Calculations on Ni2GeO4 (Fd-3m) with HSE06 hybrid DFT yield a mean atomic volume of 9.9 Å³ per atom.
With r2SCAN meta-GGA, we obtain for Zr2Be2In (P4/mbm) (no spin) a mean atomic volume of 16.7 Å³ per atom.
With r2SCANh, we obtain for SnGeO4 (P21/c) a mean atomic volume of 10.5 Å³ per atom.
With r2SCAN+rVV10, we obtain for CoNbTe5 (Cmcm) a mean atomic volume of 26.0 Å³ per atom.
With r2SCAN meta-GGA, we obtain for HfMn6Si6 (P6/mmm) a mean atomic volume of 12.9 Å³ per atom.
Calculations on Sr6In2N (Fm-3m) with r2SCAN meta-GGA yield a mean atomic volume of 34.5 Å³ per atom.
Calculations on Ca24CrRu5O36 (P-3) with r2SCAN meta-GGA yield a mean atomic volume of 12.6 Å³ per atom.
With r2SCAN+rVV10, we obtain for Cs3GeSe3 (C2/c) a mean atomic volume of 36.8 Å³ per atom. Experiment gives it a volume of 37.58 Å³/atom (293 K, diffraction).
With r2SCAN meta-GGA, we obtain for WCo23Rh24As24 (Pm) a mean atomic volume of 13.1 Å³ per atom.
Calculations on fergusonite lanthanum orthoniobate with r2SCAN meta-GGA yield a mean atomic volume of 14.0 Å³ per atom. Experiment gives it a volume of 13.85 Å³/atom (diffraction).
Calculations on Zn2Si2Sb3P (C2) with r2SCAN meta-GGA yield a mean atomic volume of 25.0 Å³ per atom.
Calculations on CaHf7O15 (P1) with r2SCAN meta-GGA yield a mean atomic volume of 11.7 Å³ per atom.
With r2SCAN meta-GGA, we obtain for FeSi31B16P16 (C2) a mean atomic volume of 15.1 Å³ per atom.
With DFT (PBEsol), we obtain for Mn5Si3-type Zr5Si3 (P63/mcm) a mean atomic volume of 18.8 Å³ per atom. As measured, Zr5Si3 (P63/mcm) has a volume of 18.71 Å³/atom (diffraction).
With r2SCAN meta-GGA, we obtain for magnesium germanium diphosphide (P-4m2) (no spin) a mean atomic volume of 21.9 Å³ per atom.
With r2SCAN meta-GGA, we obtain for CdZnSe2 (P-4m2) a mean atomic volume of 25.6 Å³ per atom.
With r2SCANh, we obtain for Sr16Ge7O28(CO4) (P1) a mean atomic volume of 14.5 Å³ per atom.
With r2SCAN meta-GGA, we obtain for BiMoO4 (P21/c) a mean atomic volume of 13.8 Å³ per atom.
With r2SCAN meta-GGA, we obtain for Heusler Fe2MnSi a mean atomic volume of 10.8 Å³ per atom. In the lab, Fe2MnSi (Fm-3m) shows a volume of 10.92 Å³/atom (diffraction).
Calculations on Pd9Tl2Sb (I4mm) with r2SCAN meta-GGA yield a mean atomic volume of 16.5 Å³ per atom.
Calculations on Ag2ZnGeTe3Se (Cm) with r2SCAN+rVV10 yield a mean atomic volume of 28.6 Å³ per atom.
Calculations on Pt4Si (Cmmm) with r2SCAN meta-GGA yield a mean atomic volume of 15.4 Å³ per atom.
Calculations on PbZrO4 (P2/c) with r2SCAN+rVV10 yield a mean atomic volume of 13.0 Å³ per atom.
Calculations on Zn2PN3 (Cmc21) with r2SCAN+rVV10 yield a mean atomic volume of 10.4 Å³ per atom.
With r2SCAN meta-GGA, we obtain for Ga3AlP4 (I-42m) a mean atomic volume of 20.3 Å³ per atom.
Calculations on MgTa2Ru3 (P4/mmm) with r2SCAN meta-GGA yield a mean atomic volume of 15.6 Å³ per atom.
With r2SCAN meta-GGA, we obtain for TmRu (Pm-3m) a mean atomic volume of 18.4 Å³ per atom.
With r2SCANh, we obtain for Zn2Sn2SbP3 (C2) a mean atomic volume of 24.5 Å³ per atom.
With r2SCAN meta-GGA, we obtain for Er4Pd3Cu (Pmm2) a mean atomic volume of 21.2 Å³ per atom.
Calculations on Zr3Ga (P42/n) with r2SCAN meta-GGA yield a mean atomic volume of 21.4 Å³ per atom.
With r2SCAN meta-GGA, we obtain for Dy3Ni4Sn4 (Immm) a mean atomic volume of 19.5 Å³ per atom.
Calculations on tetragonal Nb5Ge3 with r2SCAN meta-GGA yield a mean atomic volume of 16.8 Å³ per atom.